CeIrIn5 (P4/mmm): calculated and measured properties

Bulk modulus. Calculations give 78.4 GPa with DFT (r2SCAN). Measurements give 87.6 GPa (tetragonal HoCoGa5 type, powder, 295 K, high-pressure x-ray diffraction).

C12. Calculations give 36.7 GPa with DFT (r2SCAN). In the lab it is 41.3 GPa (tetragonal, single crystal, 295 K, resonant ultrasound).

Lattice constant a. Calculations give 4.65 Å with DFT (PBEsol). Measurements give 4.67 Å (HoCoGa5 type), 4.674 Å (single crystal, single-crystal diffraction) and 4.668 Å (powder X-ray diffraction).

C44. Calculations give 46.9 GPa with DFT (r2SCAN). Measurements give 46.2 GPa (tetragonal, single crystal, 295 K, resonant ultrasound).